Calculated properties

PBEsol run on GaBa2O3Br (space group P4/nmm, No. 129), under 3 GPa pressure finished: volume = 17 Å³/atom
GFN1-xTB (tight binding) run on GaIn4N5 (space group I-4, No. 82), (001)-plane biaxial strain: +2.4% finished: volume = 17 Å³/atom
rVV10 run on ZnS (space group P3m1) finished: volume = 20 Å³/atom; vs experiment: ZnS (16-layer polytype, P63mc): volume 19.78 Å³/atom (diffraction)
PET-OMat-S (machine-learned potential) run on W3Si2 (space group P4/mbm, No. 127) finished: volume = 15 Å³/atom
MS0 run on ZnSc2Sb4 (space group P-4m2, No. 115) finished: volume = 24 Å³/atom
PBEsol run on GaAlCu4 (space group Pmmm, No. 47) finished: volume = 12 Å³/atom
PBEsol run on Sn2Ta2La (space group I4/mmm, No. 139) finished: volume = 23 Å³/atom
MACE-MPA-0 (machine-learned potential) run on Na2KAsO4 (space group I-42m, No. 121) finished: volume = 16 Å³/atom
PBEsol run on SrO2 (space group I4/mmm), +1% uniaxial strain along [100] finished: volume = 14 Å³/atom; vs experiment: unstrained SrO2 (I4/mmm): volume 13.76 Å³/atom (diffraction)
r²SCAN run on Al2Ga2N3P (space group Cm, No. 8), uniaxially strained by +1% along [001] finished: volume = 13 Å³/atom
r2SCAN+D3(BJ) run on Ta2SiSeTe (space group P3m1, No. 156), uniaxially strained by +1% along [1-100] finished: volume = 22 Å³/atom
rVV10 run on Ga4Se3S (space group P1, No. 1), Cm ordering, 39% unlike pairs finished: volume = 25 Å³/atom